First-principles data

Formula  Space group  Case  Theory  Remark  V/N [Å³/atom]  experiment
Zr2IrPt3Si4  P-4m2  -  DFT (PBEsol)  -  16  -
Ga4CO4  Cmc21  -  TPSS  -  14  -
AuAg4Zn4 intermetallic  I4/mmm  -  mBEEF  -  16  -
rock-salt CaO  Fm-3m  -1.2% uniaxial strain along [110]  r2SCAN+rVV10  -  14  unstrained CaO (Fm-3m): volume = 13.97 Å³/atom (293 K, diffraction)
Cs2Ca2H2Cl3F  Fmmm  -  DFT (PBEsol)  -  25  -
indium antimonide In2Sb7  P-31m  -  vdW-DF2  -  38  -
CuNiAl12  R-3  -  MACE-MPA-0 (machine-learned potential)  -  15  -
indium gallium sulfide InGaS3  P61  -  DFT (PBEsol)  -  23  -
tantalum cobalt nickel silicide Ta4CoNi3Si4  Pmm2  -  DFT (PBEsol)  -  15  -
Na4Si3Ge  Pmm2  ε_biax = -0.5% in the (010) plane  r2SCAN meta-GGA  -  24  -
SrCd5Bi4  P-3m1  -1% uniaxial strain along [11-20]  r2SCAN meta-GGA  -  31  -
silver cerium nitride Ag2CeN2  P-3m1  ε_biax = +2.4% in the (0001) plane  r2SCAN meta-GGA  -  15  -
CdGa7 intermetallic  Fm-3m  -  DFT (PBEsol)  -  18  -
cadmium zirconium nitride CdZr3N  Cmcm  -  r2SCAN meta-GGA  -  18  -
rhodium silver fluoride RhAgF6  R-3  -  SevenNet-0 (machine-learned potential)  doubtful: it relaxed to a cell whose proportions differ from the given one's by over 8%  15  -
CsKTeSe  P3m1  +2.4% uniaxial strain parallel to [11-20]  r2SCAN meta-GGA  -  45  -